How well do first-principles methods describe C4H10Cl2S2Zn (P21/c)?

### Volume
| source | value | notes |
|---|---|---|
| r²SCAN+rVV10 | 12.06 Å³/atom | calculated |
| lab | 12.70 Å³/atom | 170 K, diffraction |